DFT results

Calculations on B2 AuZn [Pm-3m] with DFT-PBEsol yield a bulk modulus B$_{0}$ of 143 GPa. Experiment gives AuZn (Pm-3m) a bulk modulus of 122 GPa (neutron scattering in a pressure cell). Calculations on Ga$_{2}$NP [P3m1, No. 156] with PET-OMAD-S (machine-learned potential) yield a bulk modulus B$_{0}$ of 108 GPa.